Computed values

tetragonal ordered AlAs₀.₅Sb₀.₅ [P-4m2, #115], -2% [110] uniaxial strain; GLLB-SC; calculated minimum vertical band gap 1.399 eV
cadmium difluoride (CdF₂), nanosheet; RPBE (remark: doubtful); m_h* (harmonic average over directions) 4.059 m_0
NbOBrI, nanosheet, under an in-plane biaxial strain of +1.5%; PBEsol; CBM depth below vacuum 4.70 eV
trigonal Pb₃Hg₃S₃TeSe₂ [P31m, #157]; PET-OMAD-S (machine-learned potential); cell volume per atom 31.5 Å³ per atom
3C-SiC [F-43m], -1% biaxial strain in the (001) plane; PBE; cell volume per atom 10.3 Å³ per atom; vs observed: unstrained SiC (F-43m): volume 10.35 Å³/atom (diffraction)
trigonal Ag₅HgVO₆ [P-31c, #163]; PBE+U; cell volume per atom 14.3 Å³ per atom
monoclinic RuPtNi₂Ge₄ [Pm, #6], under biaxial strain of +1.5% in the (010) plane; LDA; calculated band gap E_g 0.00 eV
trigonal CdZnAsCl [P3m1, #156]; LDA (remark: doubtful: it includes the strain energy of another functional's geometry); enthalpy of formation -0.31 eV/atom
MnP-type cobalt monoarsenide; PBEsol; density of states within about 0.2 eV of the Fermi energy 0.676 states/eV per atom
silver subfluoride (Ag2F) [P-3m1]; LDA (VWN); calculated band gap E_g 0.00 eV; vs observed: band gap 0 eV (a metal, no gap)
tetragonal AISe; r2SCAN+D4; cell volume per atom 27.7 Å³ per atom; vs observed: volume 27.00 Å³/atom (diffraction)
trigonal TiCo₆Ge₃Si₃ [P3m1, #156]; AM05; net spin moment 0.00 Bohr magnetons per atom
monoclinic Zr₂CoCu [Pm, #6]; PBEsol; shear sound speed (polycrystalline) 1.884 km/s; Debye temperature from elastic constants 250.5 K
rhombohedral Al₈C₅ [R-3m, #166]; rev-vdW-DF2; density of states within about 0.4 eV of the Fermi energy 0.228 states/eV per atom
WC-type tungsten mononitride, under biaxial strain of -1.2% in the (0001) plane; PBE; cell volume per atom 10.2 Å³ per atom; vs observed: unstrained WN (P-6m2): volume 10.23 Å³/atom (diffraction)
trigonal NiCuAl [P3m1, #156]; LDA; calculated band gap E_g 0.00 eV